Computed values

With r2SCAN+rVV10, we obtain for Re4PS8Br2 (P-1, No. 2) a formation energy of -0.59 eV atom⁻¹. Calculations on Pd2AgSi3Sb2P6 (I-42m, No. 121) with PBEsol yield a crystal density of 5.31 g/cc, a formation energy with respect to competing phases of 77 meV/atom and a DOS at EF of 0.05 per eV per atom. Calculations on Ra2TiSi2O8 (P4bm, No. 100) (temperature: 300) with Boltzmann equation in r2SCAN yield an isotropic average of the lattice thermal conductivity at 300 K at the r2SCAN level of 1.56 W/mK, a lattice thermal conductivity along the least conductive direction at 300 K (BTE, r2SCAN) of 0.99 W/mK, a r2SCAN Boltzmann-transport lattice thermal conductivity anisotropy (highest/lowest direction) at 300 K of 1.87, an average phonon broadening relative to mode frequency at 300 K from the BTE with the r2SCAN functional of 3.52 % and a fractional contribution of intermode tunnelling to κph at T = 300 K from the phonon Boltzmann equation in r2SCAN of 31.19 %. Calculations on Au3SbS3 (R3c, No. 161) (temperature: 600, bands: hse06, carriers: electrons, doping: 19) with AMSET without the carriers' screening of phonons (r2SCAN's bands fitted to HSE06's, with spin-orbit coupling) yield an AMSET electron drift mobility at T = 600 K of 45 cm²/Vs, an electron drift mobility along the second-best axis at T = 600 K from AMSET of 39 cm²/Vs, a ratio of POP to total scattering rate for electrons in the pristine crystal at T = 600 K of 91 %, an intrinsic electron–polar-phonon scattering rate at 600 K of 69.3 per ps, a μn from AMSET at 600 K and 10¹⁹ electrons/cm³ of 39 cm²/Vs and an n-type electrical conductivity from AMSET at a carrier density of 10¹⁹ cm⁻³ and T = 600 K of 62 S/cm. Calculations on CsTlIn2O4 (I-4, No. 82) with r2SCAN+rVV10 yield a formation energy of -1.49 eV atom⁻¹. In the lab, ZnS (P63mc) shows a volume of 19.81 Å³/atom (4-layer polytype, diffraction). With HSE06, we obtain for 4H-ZnS a volume of 20.0 A^3/atom. Calculations on Sr3SnSe2S2 (Cm) with r2SCAN+rVV10 yield a volume of 28.5 A^3/atom. Calculations on WBO4 (I41/amd) (temperature: 300) with Boltzmann equation in r2SCAN+U yield a mean relative phonon linewidth at 300 K (BTE, r2SCAN+U) of 0.64 % and a κC/(κP + κC) at T = 300 K (r2SCAN+U phonon BTE) of 0.73 %. With Boltzmann equation in PET-MAD, on a structure that the potential relaxed and DFT didn't, we obtain for GeS2 (P42/nmc, No. 137) (temperature: 300) an average lattice thermal conductivity at 300 K from the Boltzmann transport equation with a machine-learned potential of 24.04 W/mK, a κL along the highest-κL direction (BTE, MLIP, 300 K) of 35.83 W/mK, a LTC in the most thermally resistive direction at 300 K from the phonon Boltzmann equation with MLIP force constants of 0.47 W/mK, a ratio of κL along the most conductive direction to that along the least conductive at 300 K (Boltzmann transport, ML interatomic potential) of 76.79, an average isotopically pure lattice thermal conductivity at 300 K (BTE, machine-learning potential) of 25.22 W/mK and an average fractional linewidth Γ/ω at T = 300 K from the phonon BTE with an ML potential of 0.80 %. With r2SCAN, we obtain for Co3Mn10N13 (C2/m, No. 12) a maximum local moment m_max of 3.23 μB, a magnetization of 0.00 T, a spin polarization ratio at the Fermi energy (absolute value) of 0.00 % and a ferromagnetic stabilization energy relative to the lowest competing magnetic order of -88 meV per magnetic atom. Calculations on MgHf6TiCo6NiSb8 (R3m, No. 160) (temperature: 300) with Boltzmann equation in PET-MAD, on a structure that the potential relaxed and DFT didn't yield an average lattice thermal conductivity at 300 K from the Boltzmann transport equation with a machine-learned potential of 4.84 W/mK, a κL along the highest-κL direction (BTE, MLIP, 300 K) of 6.35 W/mK, a LTC in the most thermally resistive direction at 300 K from the phonon Boltzmann equation with MLIP force constants of 1.83 W/mK, a ratio of κL along the most conductive direction to that along the least conductive at 300 K (Boltzmann transport, ML interatomic potential) of 3.46, an average isotopically pure lattice thermal conductivity at 300 K (BTE, machine-learning potential) of 4.88 W/mK and an average fractional linewidth Γ/ω at T = 300 K from the phonon BTE with an ML potential of 0.79 %. Calculations on Mg2CdAs2 (Ibca) with Boltzmann equation in r2SCAN yield an off-diagonal share of κ_lat at 300 K with the r2SCAN meta-GGA of 14 %, a r2SCAN Boltzmann-transport lattice thermal conductivity anisotropy (highest/lowest direction) at 300 K of 1.01, a lattice thermal conductivity along the least conductive direction at 300 K (BTE, r2SCAN) of 1.84 W/mK, a mean relative phonon linewidth at 300 K (r2SCAN) of 2.4 % and an average lattice thermal conductivity at 300 K from the Boltzmann transport equation with r2SCAN of 1.85 W/mK. With r2SCAN+D4, we obtain for GaGeSe (P-3m1, No. 164) a computed Kane parameter Ep for the transition across the lowest direct bandgap of 0.54 eV. With an optimally tuned hybrid (PBE-based, with a spin-orbit correction), we obtain for delafossite AgScO2 (R-3m) a computed Eg,dir − Eg,fund (OT hybrid functional) of 0.62 eV. Calculations on ZrPd2 (I4/mmm) with r2SCAN yield a net magnetic moment μ of 0.00 Bohr magnetons per atom. Calculations on LaIn(BO3)2 (R-3, No. 148) (wavelength: 193, thickness: 1200, diameter: 40, bias: 3, gap: HSE06, bands: semilocal) with a photodiode's simulation (drift-diffusion, with HSE06's gap and AMSET on r2SCAN's bands) yield a photodiode 3 dB bandwidth of 0.54 GHz, a QE at 193 nm of 6 %, a bandwidth-efficiency product of 0.03 GHz and a saturation photocurrent density of 355.5 A/cm². Calculations on a (10-11)-oriented surface of B6TeO12 (R-3, No. 148) with r2SCAN (remark: perhaps lowered by a distortion) yield a surface energy per unit area of 0.45 J/m^2. Calculations on ErMnCo (Imma) with r2SCAN (remark: 4f levels left out) yield a computed energy band gap of 0.00 eV. With r2SCANh, we obtain for MgGa(CN2)2F (P-1, No. 2) a volume of 11.6 A^3/atom. Calculations on InC3Te (R-3m, No. 166) (temperature: 300) with Boltzmann equation in the hybrid HSE06+D3 (remark: without scattering by electrons) yield a HSE06-BTE ⟨κl⟩ at 300 K of 110.25 W/mK, a lowest principal lattice thermal conductivity (LTC) at 300 K from an HSE06 phonon BTE calculation of 1.24 W/mK and a κph anisotropy ratio (max/min, 300 K, HSE06-BTE) of 133.35. Calculations on MoSi2-type OsAl2 with r2SCAN yield a position of the strongest infrared absorption line of 257 1/cm, an integrated molar absorption coefficient of the strongest IR line of 1779 km/mol per formula unit, a summed intensity of all IR-active modes per unit volume of 58.04 km/mol per Å³, a relative contribution of the strongest band to the total infrared intensity of 74 % and a maximum phonon frequency ω_max at the Gamma point (no NAC) of 472 1/cm. Calculations on ordered Hf0.5Zr0.5N (R-3m, No. 166) with r2SCAN yield a r2SCAN resistivity of a square wire of width 8 nm at 300 K of 26.4 uOhm cm. With r2SCAN, we obtain for the (111) surface of Rb2LiGaF6 (Fm-3m) an ionisation energy of 7.10 eV. Calculations on rhombohedral Ca3SiO5 (R3m, No. 160) with r2SCAN, Reuss's bound at 300 K yield a Reuss bulk modulus KR at 300 K (r2SCAN) of 102.6 GPa. With phonons alone in r2SCAN, at 300 K, we obtain for Ru3PdIn4 (Im-3m) (spin-orbit: if heavy) a ρph(300 K) from r2SCAN with any SOC correction of 13.96 uOhm cm and a r2SCAN electron mean free path at 300 K, including any spin-orbit correction of 14.3 nm. With r2SCAN, we obtain for SiTe2 (Fdd2, No. 43) a formation energy of -0.09 eV atom⁻¹. Calculations on LiAlGe (F-43m) (temperature: 300) with r2SCAN yield a lattice thermal conductivity κL in the c direction at 300 K from the phonon BTE with the r2SCAN functional of 18.78 W/mK and a κL(isotopically pure)/κL(natural) − 1 (r2SCAN, 300 K) of 5.5 %. Calculations on GeN (Cmc21, No. 36) with r2SCAN yield a shear modulus of 68 GPa and a modulus of elasticity of 173 GPa. With r2SCAN+rVV10, we obtain for Ta2SiTe4 (P-1, No. 2) (temperature: 300) a LTC in the direction of easiest heat flow at 300 K from the phonon Boltzmann equation at the r2SCAN level of 19.90 W/mK, an isotropic average of the lattice thermal conductivity tensor at 300 K without isotopic disorder (phonon Boltzmann equation, r2SCAN meta-GGA) of 13.69 W/mK, a four-phonon scattering fraction for heat-carrying modes at 300 K from the Boltzmann transport equation with r2SCAN of 2.6 %, a phonon mean free path at which the normalized cumulative κL reaches 0.5 (BTE with r2SCAN, T = 300 K) of 108.9 nm, a r2SCAN phonon thermal conductivity in the a direction at 300 K from Boltzmann transport theory of 2.97 W/mK and a κ_lat,b (300 K, BTE, r2SCAN) of 18.61 W/mK. With r2SCAN+rVV10, we obtain for TmIrTe (F-43m) a shear modulus of 58 GPa and a modulus of elasticity of 151 GPa. Calculations on Pd2P3S (P21, No. 4) with HSE06 yield a computed energy band gap of 0.00 eV. Calculations on Pd3Zn (P4/mmm, No. 123) with LDA yield a K0 of 207 GPa.